{"formula": "In2Te2Zn3", "sg": "R-3m", "xc": "PBEsol", "ΔH_f [eV atom⁻¹]": 0.04}
{"formula": "PtAu2Cu9", "sg": "P-3m1", "xc": "WC", "ΔH_f [eV atom⁻¹]": -0.07}
{"formula": "CdMgS4Zn2", "sg": "P-42m", "case": "(001)-plane biaxial strain: +1%", "xc": "r2SCAN", "cell volume per atom [Å3/atom]": 21.8}
{"formula": "AlRh", "sg": "P4/mmm", "xc": "PBEsol", "near-Fermi-level density of states (DOS, window half-width ≈ 0.2 eV) [states/eV per atom]": 0.286, "avg. Fermi velocity v_F [10⁵ m/s]": 5.194, "directionally averaged bare plasma frequency [eV]": 4.936, "ρ_0λ averaged over transport directions [10⁻¹⁶ Ω m²]": 16.89, "Drude plasma frequency for light polarized in the basal plane [eV]": 4.912, "intraband plasma frequency ω_p (E ∥ c) [eV]": 4.922}
{"formula": "Au2Mo3", "sg": "I4/mmm", "xc": "HSE12", "near-Fermi-level density of states (DOS, window half-width ≈ 0.2 eV) [states/eV per atom]": 0.390}
{"formula": "LaNRu2Si2", "sg": "I4/mmm", "case": "uniaxial strain ε = +3% along [110]", "xc": "HSE06", "calculated E_gap [eV]": 0.00}
{"formula": "CdILiSe", "sg": "R3m", "case": "keeping the LiHgSeI lattice", "xc": "HSE06", "calculated minimum vertical band gap [eV]": 2.283}
{"formula": "AlIn2N3", "sg": "P3m1", "case": "uniaxial strain ε = -0.5% along [0001]", "xc": "r2SCAN", "unit-cell parameter a [angstrom]": 3.385, "c-axis length [angstrom]": 8.346, "density [g/cm3]": 5.988, "average distance from each atom to its closest neighbor [angstrom]": 2.015, "shortest In–neighbor distance in the first coordination shell [angstrom]": 2.118, "maximum distance from In to its first-shell neighbors [angstrom]": 2.183}
{"formula": "HfVW", "sg": "P3m1", "xc": "TM", "near-Fermi-level density of states (DOS, window half-width ≈ 0.2 eV) [states/eV per atom]": 1.123, "avg. Fermi velocity v_F [10⁵ m/s]": 2.941}
{"formula": "BiCaClS2", "sg": "C2/m", "xc": "WC", "cell volume per atom [Å3/atom]": 25.9}
{"formula": "PdRh2Zn3", "sg": "P4/mmm", "case": "ε_biax = +1% in the (100) plane, all other strains zero", "xc": "PET-OMat-S (machine-learned potential)", "E_strained − E_unstrained [meV atom⁻¹]": 2.869, "mean in-plane stress (negative in compression) [GPa]": 3.214}
{"formula": "ErTeF", "sg": "P4/nmm", "xc": "HSE06", "net magnetic moment μ [Bohr magnetons per atom]": 0.86}
{"formula": "As2OSeS", "sg": "P1", "xc": "HSE06", "remark": "doubtful: the cells may differ in a second way, such as a distortion that only some of them made, so their differences needn't come from the stated change", "unit-cell parameter a [angstrom]": 4.632, "lattice constant b [angstrom]": 5.629, "c-axis length [angstrom]": 9.650, "density [g/cm3]": 3.818}
{"formula": "K2CaIBr3", "sg": "Cm", "case": "+3% uniaxial strain along [010]", "xc": "MS0", "cell volume per atom [Å3/atom]": 36.3}
{"formula": "BaCo2F6", "sg": "P-31m", "xc": "LDA+SOC", "largest atomic spin magnetic moment [μ_B]": 2.640, "magnitude of the largest atomic orbital magnetic moment [μ_B]": 0.510}
{"formula": "S5TeZn6", "sg": "Cm", "case": "uniaxial strain ε = +2% along [010]", "xc": "PBEsol", "minimum optical phonon frequency ω_min at the Γ point (imaginary modes negative) [cm⁻¹]": 46.18}
{"formula": "Nb2O6Sr", "sg": "C2/m", "xc": "MACE-MPA-0+D3(BJ) (machine-learned potential)", "cell volume per atom [Å3/atom]": 14.9, "measured": "Nb2O6Sr (P21/c): volume = 13.18 Å³/atom (diffraction)"}
{"formula": "CsF4KO2W", "sg": "Cm", "xc": "r²SCAN+D3(BJ)-ATM", "cell volume per atom [Å3/atom]": 17.6}
{"formula": "Ba2BiO6Sc", "sg": "R-3", "case": "(0001)-plane biaxial strain: -1%", "xc": "PBEsol", "cell volume per atom [Å3/atom]": 14.3}
{"formula": "CuAg3", "sg": "P-6m2", "xc": "PET-OMat-S (machine-learned potential)", "G_H [GPa]": 25.49, "Young's modulus E in the Hill approximation [GPa]": 70.24, "elastic modulus C11 [GPa]": 128.9, "elastic modulus C12 [GPa]": 89.07, "elastic modulus C13 [GPa]": 67.98, "elastic modulus C33 [GPa]": 152.1}
{"formula": "As2BaHfO8", "sg": "P-3", "xc": "PBEsol", "elastic modulus C33 [GPa]": 72.86, "elastic modulus C44 [GPa]": 36.43, "VRH Poisson's ratio": 0.170, "polycrystalline longitudinal sound velocity [km s⁻¹]": 3.654, "isotropic aggregate V_S [km s⁻¹]": 2.305, "θ_D from the mean sound velocity [K]": 303.2}
{"formula": "Cd2MgSe3", "sg": "Cmc2_1", "case": "ε_biax = +2% in the (001) plane, all other strains zero", "xc": "HSE06", "calculated minimum vertical band gap [eV]": 2.072, "E_strained − E_unstrained [meV atom⁻¹]": 7.649, "mean in-plane stress (negative in compression) [GPa]": 2.093}
{"formula": "AlCoNiTi", "sg": "Pmmm", "xc": "PBEsol+DMFT", "maximum PM-phase persistent d-shell moment [μ_B]": 0.220, "largest instantaneous d-shell magnetic moment [μ_B]": 1.613, "quasiparticle mass enhancement": 1.333}
{"formula": "LaMgY", "sg": "Cmcm", "xc": "r2SCAN", "ΔH_f [eV atom⁻¹]": -0.07}
{"formula": "L10 FeNi", "xc": "r2SCAN", "unit-cell parameter a [angstrom]": 2.516, "c-axis length [angstrom]": 3.527, "density [g/cm3]": 8.516, "average distance from each atom to its closest neighbor [angstrom]": 2.505, "shortest Fe–neighbor distance in the first coordination shell [angstrom]": 2.505, "maximum distance from Fe to its first-shell neighbors [angstrom]": 2.516, "measured": "a = 2.533, c = 3.582 Å (tetrataenite, tetraauricupride type, primitive tetragonal cell, Z=1); FeNi (tetrataenite, P4/mmm): density = 8.275 g/cm³ (calculated from cell)"}
{"formula": "HfNiTi2", "sg": "P4/mmm", "xc": "PBEsol", "density [g/cm3]": 8.705, "average distance from each atom to its closest neighbor [angstrom]": 2.679, "unit-cell parameter a [angstrom]": 3.024, "c-axis length [angstrom]": 6.945, "average distance from the Hf site to its 14 nearest neighbors [angstrom]": 3.034}
{"formula": "ferroelectric orthorhombic HfO2", "case": "uniaxial strain ε = +0.5% along [100]", "xc": "PBEsol", "calculated E_gap [eV]": 4.34, "measured": "unstrained HfO2 (monoclinic, P21/c): band gap = 5.54 eV (single crystal, optical measurement quoted from earlier work)"}
{"formula": "CoY", "sg": "P2_1/m", "xc": "SevenNet-l3i5 (machine-learned potential)", "cell volume per atom [Å3/atom]": 20.2}
{"formula": "ClTeTl3", "sg": "C2/m", "xc": "r2SCAN", "remark": "doubtful: it includes the strain energy of another functional's geometry", "ΔH_f [eV atom⁻¹]": -0.62}
{"formula": "Co2GeSiV2", "sg": "P-4m2", "xc": "r2SCAN", "mixing enthalpy with respect to F-43m VCoGe and F-43m VCoSi [meV atom⁻¹]": 0.749}
{"formula": "S2SeSn2TeZn2", "sg": "Pm", "xc": "r²SCAN+rVV10", "m_e* [m₀]": 0.28}
{"formula": "Nb2ZrTiN4", "sg": "P3m1", "xc": "r2SCAN", "ΔH_f [eV atom⁻¹]": -1.56}